Nb3MoPdHg3C2 in P-3m1 / r2SCAN / G-modulus 62 GPa / modulus of elasticity 164 GPa
Re8Al9Ge7 in P4mm / r2SCAN / G-modulus 152 GPa / modulus of elasticity 366 GPa
Ti6Sn4W3MoO32 in P1 / r2SCAN+rVV10 / G-modulus 77 GPa / modulus of elasticity 197 GPa
CuMnS2 in C2/m / r2SCAN / G-modulus 20 GPa / modulus of elasticity 55 GPa
γ-silicon nitride in Fd-3m / r2SCAN / G-modulus 274 GPa / modulus of elasticity 640 GPa; vs experimental value: shear modulus 148 GPa (γ, spinel, nanoindentation), Young's modulus 583.8 GPa (cubic spinel (gamma), ceramic, Brillouin scattering)
Ni9GeIr4Te25 in P3 / r2SCAN / G-modulus 16 GPa / modulus of elasticity 41 GPa
Ti2BN in R-3m / r2SCAN / G-modulus 162 GPa / modulus of elasticity 393 GPa
Sr2ZnP2 in Cmc21 / r2SCAN+rVV10 / G-modulus 29 GPa / modulus of elasticity 74 GPa
La8CuTe7 in Fm-3m / r2SCAN+rVV10 / G-modulus 26 GPa / modulus of elasticity 68 GPa
Tl2UCl5 in Pnma / r2SCAN+rVV10 / G-modulus 12 GPa / modulus of elasticity 30 GPa
GaAl(BO3)2 in P2/c / r2SCAN / G-modulus 133 GPa / modulus of elasticity 333 GPa
tetragonal Heusler Rh2MnSb / r2SCAN / G-modulus 75 GPa / modulus of elasticity 197 GPa